r2SCAN meta-GGA run on tetragonal Mn2Zr2CGe2 (I4/mmm) finished: unit-cell parameter a = 3.947 angstrom, length of lattice vector c = 14.01 angstrom, density = 6.843 g/cm^3, average nearest-neighbor distance ⟨d_NN⟩ = 2.282 angstrom, shortest interatomic contact = 1.973 angstrom
r2SCAN meta-GGA run on trigonal Ti5V3Al2N6 (P3m1), point defect Mn_V (site 1 of 3), 11.1% Mn-doped (remark: doubtful) finished: unit-cell parameter a = 2.958 angstrom
r2SCAN meta-GGA run on monoclinic Na2ScSbTe4 (P2/m), point defect Pb_Sb, site fraction 1/4 finished: unit-cell parameter a = 7.573 angstrom, cell length b = 4.315 angstrom, length of lattice vector c = 7.901 angstrom, ⟨d⟩ from the doped site to its 6 NNs = 3.178 angstrom, per-atom volume change ΔV/V_0 = 0.558 %
r2SCAN meta-GGA run on monoclinic La2Au7Al3 (P2/m), point defect Pb_Al (next to 2 Al and 6 Au), site fraction 1/6 finished: unit-cell parameter a = 5.824 angstrom, cell length b = 4.548 angstrom, length of lattice vector c = 9.426 angstrom, ⟨d⟩ from the doped site to its 8 NNs = 3.001 angstrom, per-atom volume change ΔV/V_0 = 3.009 %
r2SCAN meta-GGA run on monoclinic CuWO3F2 (P21/m), point defect Fe_Cu, site fraction 1/4 finished: unit-cell parameter a = 3.663 angstrom, cell length b = 9.694 angstrom, length of lattice vector c = 5.238 angstrom, ⟨d⟩ from the doped site to its 4 NNs = 1.958 angstrom, per-atom volume change ΔV/V_0 = -1.006 %
r2SCAN+D3(BJ) run on monoclinic TiMo3S7Se (Pm) finished: unit-cell parameter a = 5.606 angstrom, cell length b = 3.214 angstrom, length of lattice vector c = 12.25 angstrom
r2SCAN meta-GGA run on V3Co2Ga2 (R-3m), Mo substituting for V (next to 4 Co, 6 Ga and 4 V), 1 in 12 (remark: doubtful) finished: unit-cell parameter a = 4.149 angstrom, length of lattice vector c = 17.90 angstrom, ⟨d⟩ from the doped site to its 14 NNs = 2.745 angstrom, per-atom volume change ΔV/V_0 = 1.414 %
r2SCAN meta-GGA run on tetragonal LaYBi (I4/mmm), point defect Sr_La, site fraction 1/10 finished: unit-cell parameter a = 4.562 angstrom, length of lattice vector c = 17.99 angstrom, ⟨d⟩ from the doped site to its 8 NNs = 3.413 angstrom, per-atom volume change ΔV/V_0 = 0.544 %
HSE06 hybrid DFT run on tetragonal Tl2TiFCl4 (P4/mmm), point defect Br_Cl, site fraction 1/16 finished: unit-cell parameter a = 7.627 angstrom, length of lattice vector c = 3.962 angstrom, average nearest-neighbor distance at the doped site = 2.614 angstrom, per-atom volume change ΔV/V_0 = 0.668 %
r2SCAN meta-GGA run on tetragonal Hf3Rh4Pt (P4/mmm) finished: unit-cell parameter a = 4.350 angstrom, length of lattice vector c = 6.912 angstrom, density = 14.50 g/cm^3, average nearest-neighbor distance ⟨d_NN⟩ = 2.744 angstrom, average distance d_avg from Pt to the 14 nearest atoms = 3.000 angstrom
HSE06 hybrid DFT run on orthorhombic AgBi3O4Br2 (Amm2), point defect Sn_Bi (site 2 of 3), site fraction 1/9 finished: unit-cell parameter a = 5.537 angstrom, cell length b = 5.549 angstrom, length of lattice vector c = 12.70 angstrom, ⟨d⟩ from the doped site to its 4 NNs = 2.099 angstrom, per-atom volume change ΔV/V_0 = -0.764 %
r2SCAN meta-GGA run on SrCu3 (R-3m), Au substituting for Cu (site 1 of 2), 1 in 24 finished: unit-cell parameter a = 4.206 angstrom, length of lattice vector c = 15.68 angstrom, ⟨d⟩ from the doped site to its 6 NNs = 2.539 angstrom, per-atom volume change ΔV/V_0 = 1.113 %
r2SCAN meta-GGA run on tetragonal Hf4ZrC5 (I4/mmm) finished: unit-cell parameter a = 3.293 angstrom, length of lattice vector c = 23.26 angstrom, density = 11.39 g/cm^3, average nearest-neighbor distance ⟨d_NN⟩ = 2.317 angstrom, shortest interatomic contact = 2.311 angstrom
HSE06 hybrid DFT run on monoclinic Cu2Al2Se3Te (C2) finished: unit-cell parameter a = 12.59 angstrom, cell length b = 5.738 angstrom, length of lattice vector c = 5.759 angstrom, interaxial angle β in the conventional cell = 116.4 °
r2SCAN meta-GGA run on Sc2ZnO4 (Fd-3m), Ga substituting for Zn, 1 in 4 finished: unit-cell parameter a = 8.717 angstrom, ⟨d⟩ from the doped site to its 4 NNs = 1.920 angstrom, per-atom volume change ΔV/V_0 = -0.323 %
GGA-PBEsol run on Cu3Au-type PuPd3 finished: unit-cell parameter a = 4.037 angstrom, density = 14.22 g/cm^3, average nearest-neighbor distance ⟨d_NN⟩ = 2.855 angstrom, shortest interatomic contact = 2.855 angstrom; vs experiment: a = 4.111 Å (polycrystal, X-ray diffraction)
r2SCAN meta-GGA run on monoclinic Cs2PbTe2 (C2/c), point defect In_Pb, site fraction 1/6 finished: unit-cell parameter a = 11.39 angstrom, cell length b = 15.76 angstrom, length of lattice vector c = 7.860 angstrom, ⟨d⟩ from the doped site to its 4 NNs = 3.049 angstrom, per-atom volume change ΔV/V_0 = -0.785 %
r2SCAN meta-GGA run on Sc4Sb2AsTe (P2/m) finished: unit-cell parameter a = 7.081 angstrom, cell length b = 4.076 angstrom, length of lattice vector c = 7.090 angstrom
r2SCAN meta-GGA run on rock salt indium phosphide finished: unit-cell parameter a = 5.493 angstrom
r2SCAN meta-GGA run on tetragonal BaZn2AlSn (I4mm) finished: unit-cell parameter a = 4.634 angstrom, length of lattice vector c = 11.23 angstrom, density = 5.698 g/cm^3, average nearest-neighbor distance ⟨d_NN⟩ = 2.845 angstrom, shortest interatomic contact = 2.639 angstrom
r2SCAN meta-GGA run on monoclinic Pd7InSb2As2 (C2/m), point defect P_As, site fraction 1/8 finished: unit-cell parameter a = 5.522 angstrom, cell length b = 5.523 angstrom, length of lattice vector c = 15.40 angstrom, ⟨d⟩ from the doped site to its 5 NNs = 2.345 angstrom, per-atom volume change ΔV/V_0 = -0.494 %
HSE06 hybrid DFT run on trigonal Cs2LiAlCl6 (P-3m1) finished: unit-cell parameter a = 7.319 angstrom, length of lattice vector c = 6.100 angstrom
GGA-PBEsol run on monoclinic MnFe2Pt2Ni5 (C2/m) finished: unit-cell parameter a = 7.995 angstrom, cell length b = 3.655 angstrom, length of lattice vector c = 8.131 angstrom
r2SCAN meta-GGA run on tetragonal HfZr12Al3 (P4/mmm) finished: unit-cell parameter a = 4.416 angstrom, length of lattice vector c = 17.71 angstrom
r2SCAN meta-GGA run on orthorhombic Ca2Zn3Ga4Si (C222), point defect In_Ga (site 2 of 3), site fraction 1/12 finished: unit-cell parameter a = 5.860 angstrom, cell length b = 5.855 angstrom, length of lattice vector c = 11.03 angstrom, ⟨d⟩ from the doped site to its 4 NNs = 2.680 angstrom, per-atom volume change ΔV/V_0 = 1.664 %
r2SCAN meta-GGA run on orthorhombic Y2Pt4Ga3Si (C222), point defect In_Ga (4-fold site), site fraction 1/9 finished: unit-cell parameter a = 5.868 angstrom, cell length b = 5.870 angstrom, length of lattice vector c = 10.58 angstrom, ⟨d⟩ from the doped site to its 4 NNs = 2.601 angstrom, per-atom volume change ΔV/V_0 = 1.379 %
r2SCAN meta-GGA run on orthorhombic TaNbGe (Pnma) finished: unit-cell parameter a = 6.803 angstrom, cell length b = 3.541 angstrom, length of lattice vector c = 8.479 angstrom, density = 11.27 g/cm^3, average nearest-neighbor distance ⟨d_NN⟩ = 2.621 angstrom, shortest interatomic contact = 2.591 angstrom
r2SCAN meta-GGA run on tetragonal Zr5Ti2N7 (I4/mmm), point defect Ta_Zr (site 2 of 3), 20% Ta-doped finished: unit-cell parameter a = 3.164 angstrom, length of lattice vector c = 31.33 angstrom, ⟨d⟩ from the doped site to its 6 NNs = 2.243 angstrom, per-atom volume change ΔV/V_0 = -2.026 %
GGA-PBEsol run on Au4Al (I4/m) finished: unit-cell parameter a = 7.221 angstrom, length of lattice vector c = 3.170 angstrom
GGA-PBEsol run on RbUO3 (Pm-3m) finished: unit-cell parameter a = 4.311 angstrom, density = 7.702 g/cm^3, average nearest-neighbor distance ⟨d_NN⟩ = 2.334 angstrom, average distance d_avg from Rb to the 12 nearest atoms = 3.048 angstrom; vs experiment: a = 4.323 Å (cubic perovskite)
r2SCAN meta-GGA run on hexagonal Co2Al5 (P63/mmc), point defect Sb_Al (next to 6 Al and 6 Co), site fraction 1/20 finished: unit-cell parameter a = 7.712 angstrom, length of lattice vector c = 7.512 angstrom, ⟨d⟩ from the doped site to its 12 NNs = 2.651 angstrom, per-atom volume change ΔV/V_0 = 2.499 %
r2SCAN meta-GGA run on monoclinic Ga4B3As7 (Cm) finished: unit-cell parameter a = 6.486 angstrom, cell length b = 3.745 angstrom, length of lattice vector c = 21.79 angstrom